Simulation summary

CsKAs (R-3m), temperature: 300 by r²SCAN -> c-axis lattice thermal conductivity at 300 K from the Boltzmann transport equation with r2SCAN 0.42 W/(m·K)
Pb4CaSe5 (#139), temperature: 300 by r2SCAN+rVV10 -> c-axis lattice thermal conductivity at 300 K from the Boltzmann transport equation with r2SCAN 1.12 W/(m·K)
rhombohedral tungsten disulphide, temperature: 300 by r2SCAN+rVV10 -> c-axis lattice thermal conductivity at 300 K from the Boltzmann transport equation with r2SCAN 2.64 W/(m·K), ΔκL/κL from natural to isotopically pure composition (r2SCAN+vdW, 300 K) 35.7 %; vs experiment: WS2 (P63/mmc): thermal conductivity 1.7 W/(m K) (along c, 295 K)
Nb2Au3Ag3Te8 (#160), temperature: 300 by r2SCAN+rVV10 -> c-axis lattice thermal conductivity at 300 K from the Boltzmann transport equation with r2SCAN 1.99 W/(m·K)
YNb3O6 (P6322), temperature: 300 by r²SCAN -> c-axis lattice thermal conductivity at 300 K from the Boltzmann transport equation with r2SCAN 11.73 W/(m·K)
AlGaRu (#43), temperature: 300 by r²SCAN -> c-axis lattice thermal conductivity at 300 K from the Boltzmann transport equation with r2SCAN 9.73 W/(m·K), r2SCAN isotope effect P = (κ_pure − κ_nat)/κ_nat on the lattice thermal conductivity at 300 K 2.5 %
RbNaSn2Sb2 (P3m1), temperature: 300 by r2SCAN+rVV10 -> c-axis lattice thermal conductivity at 300 K from the Boltzmann transport equation with r2SCAN 0.75 W/(m·K)
actinium(III) oxide (#164), temperature: 300 by r²SCAN -> c-axis lattice thermal conductivity at 300 K from the Boltzmann transport equation with r2SCAN 3.55 W/(m·K)
cubic zinc(II) sulfide, temperature: 300 by r²SCAN -> c-axis lattice thermal conductivity at 300 K from the Boltzmann transport equation with r2SCAN 35.96 W/(m·K); vs experiment: thermal conductivity 0.264 W/(cm K) (zincblende, 273 K)
beryllium orthosilicate (#31), temperature: 300 by r²SCAN -> c-axis lattice thermal conductivity at 300 K from the Boltzmann transport equation with r2SCAN 86.14 W/(m·K)
AlGaN2 (#122), temperature: 300 by r²SCAN -> c-axis lattice thermal conductivity at 300 K from the Boltzmann transport equation with r2SCAN 106.50 W/(m·K), r2SCAN isotope effect P = (κ_pure − κ_nat)/κ_nat on the lattice thermal conductivity at 300 K 5.0 %
Be31ZnO32 (#119), temperature: 300 by r²SCAN -> c-axis lattice thermal conductivity at 300 K from the Boltzmann transport equation with r2SCAN 110.44 W/(m·K)